Computed values

Sn$_{2}$Co (space group I4/mcm), +1.2% axial strain in the [100] direction by DFT (PBEsol) => lowest optical phonon at the zone centre (negative if imaginary) 103.9 cm⁻¹
NbLaBa$_{2}$O$_{6}$ (space group R$\bar{3}$) by DFT (r2SCAN) => lowest optical phonon at the zone centre (negative if imaginary) 31.33 cm⁻¹
Sn2GePb9 (space group P3m1) by HISS => lowest optical phonon at the zone centre (negative if imaginary) 13.98 cm⁻¹
Ca$_{5}$Se$_{4}$Te (space group I4/m) by r2SCAN+D3(BJ)-ATM => lowest optical phonon at the zone centre (negative if imaginary) 79.58 cm⁻¹, mean electronic relative permittivity 5.299, long-wavelength refractive index (mean over directions) 2.302, birefringence (extraordinary less ordinary index) -0.001
WAs2 (space group P6422) by HISS => lowest optical phonon at the zone centre (negative if imaginary) -113.7 cm⁻¹
InGa$_{3}$AsBi$_{3}$ (space group R3m) by DFT (PBEsol) => lowest optical phonon at the zone centre (negative if imaginary) 21.40 cm⁻¹
NbTlNa$_{2}$O$_{4}$ (space group I$\bar{4}$2m), ε$_{biax}$ = -3% in the (001) plane by GAM => lowest optical phonon at the zone centre (negative if imaginary) 56.38 cm⁻¹, mean electronic relative permittivity 3.515, long-wavelength refractive index (mean over directions) 1.875, birefringence (extraordinary less ordinary index) -0.132
Li$_{2}$SiSe$_{3}$ (space group Cc) by DFT (r2SCAN) => lowest optical phonon at the zone centre (negative if imaginary) 60.64 cm⁻¹
TaSi (space group Pnma), +1% uniaxial strain along [001], other dimensions held by DFT (PBEsol) => lowest optical phonon at the zone centre (negative if imaginary) 95.03 cm⁻¹
beta-Sn (space group I41/amd), +1% uniaxial strain along [100] by GFN1-xTB (tight binding) (remark: doubtful) => lowest optical phonon at the zone centre (negative if imaginary) 99.95 cm⁻¹
SnGe$_{5}$C$_{2}$ (space group R3m), ε$_{biax}$ = -1.5% in the (0001) plane by DFT (r2SCAN) => lowest optical phonon at the zone centre (negative if imaginary) 53.64 cm⁻¹
CaInGeH (space group P3m1) by PET-MAD-S 1.6 (machine-learned potential) => lowest optical phonon at the zone centre (negative if imaginary) 118.3 cm⁻¹
Ga$_{3}$InSb$_{4}$ (space group Pmm2) by DFT (r2SCAN) => lowest optical phonon at the zone centre (negative if imaginary) 43.83 cm⁻¹, mean lattice thermal conductivity at 300 K 16.36 W/(m K), mean lattice thermal conductivity at 300 K with a single isotope of each element 16.56 W/(m K)
In$_{4}$N$_{3}$As (space group Pm) by DFT (PBEsol) => lowest optical phonon at the zone centre (negative if imaginary) 46.13 cm⁻¹
LaAuGa6 (space group P4/mmm), at 15 GPa by DFT (r2SCAN) => lowest optical phonon at the zone centre (negative if imaginary) 49.66 cm⁻¹
AuAg$_{3}$La$_{2}$Si$_{4}$ (space group C222), at a pressure of 4.5 GPa by DFT (PBEsol) => lowest optical phonon at the zone centre (negative if imaginary) 80.44 cm⁻¹
idealized high-cristobalite GaPO$_{4}$ by r2SCAN+D3(BJ) => lowest optical phonon at the zone centre (negative if imaginary) -134.1 cm⁻¹, mean electronic relative permittivity 2.051, long-wavelength refractive index (mean over directions) 1.432, birefringence (extraordinary less ordinary index) 0.000; vs measured: GaPO4 (P3121): electronic permittivity 2.57 (optical); GaPO4 (cristobalite type): refractive index 1.56 (at 589 nm)
TaNb$_{3}$ (space group Fm$\bar{3}$m) by DFT-LDA => lowest optical phonon at the zone centre (negative if imaginary) 148.0 cm⁻¹
RhNb (space group P4/mmm), ε$_{biax}$ = +1.6% in the (100) plane by DFT-LDA => lowest optical phonon at the zone centre (negative if imaginary) 152.1 cm⁻¹
PtHfTiSe$_{6}$ (space group P312) by vdW-DF2 => lowest optical phonon at the zone centre (negative if imaginary) -29.60 cm⁻¹
Zn$_{3}$HgS$_{4}$ (space group Cm), at a pressure of 1 GPa by hybrid DFT (HSE06) => lowest optical phonon at the zone centre (negative if imaginary) 35.81 cm⁻¹
Hf2TiTe6 (space group C2/m) by rVV10 => lowest optical phonon at the zone centre (negative if imaginary) 42.73 cm⁻¹
Zr4CoAg (space group P4/mmm) by EAM (force field) => lowest optical phonon at the zone centre (negative if imaginary) 77.29 cm⁻¹
Mg2PbS3 (space group P-3m1) by DFT (PBEsol) => lowest optical phonon at the zone centre (negative if imaginary) 72.96 cm⁻¹, mean lattice thermal conductivity at 300 K 2.496 W/(m K), lattice thermal conductivity across the c axis at 300 K 2.627 W/(m K), lattice thermal conductivity along the c axis at 300 K 2.232 W/(m K), mean lattice thermal conductivity at 300 K with a single isotope of each element 2.513 W/(m K)
BaCsSb (space group P4/nmm) by DFT (PBEsol) => lowest optical phonon at the zone centre (negative if imaginary) 23.47 cm⁻¹
AgLa2Y (space group I-4m2) by DFT (r2SCAN) => lowest optical phonon at the zone centre (negative if imaginary) -33.89 cm⁻¹
Ni$_{2}$W (space group Immm) by DFT (PBEsol) => lowest optical phonon at the zone centre (negative if imaginary) 144.0 cm⁻¹, electron-phonon coupling constant λ 0.336, electrons' mean free path at 300 K 6.473 nm
Sc2FeAuC (space group P4/mmm), at 4 GPa by hybrid DFT (HSE06) => lowest optical phonon at the zone centre (negative if imaginary) 65.16 cm⁻¹
Cs2CaCl2I2 (space group I4/mmm), +1.5% uniaxial strain along [100] by DFT (r2SCAN) => lowest optical phonon at the zone centre (negative if imaginary) 30.40 cm⁻¹, mean electronic relative permittivity 2.828, long-wavelength refractive index (mean over directions) 1.682
Rh$_{9}$V$_{2}$Hf (space group P$\bar{3}$m1), ε$_{biax}$ = -0.8% in the (0001) plane by DFT (r2SCAN) => lowest optical phonon at the zone centre (negative if imaginary) 91.26 cm⁻¹
Ga$_{3}$C (space group R$\bar{3}$m) by PET-OMat-S (machine-learned potential) => lowest optical phonon at the zone centre (negative if imaginary) 40.83 cm⁻¹
BaSiN$_{2}$ (space group I$\bar{4}$2d), ε$_{biax}$ = +2.4% in the (110) plane by hybrid DFT (HSE06) => lowest optical phonon at the zone centre (negative if imaginary) 53.05 cm⁻¹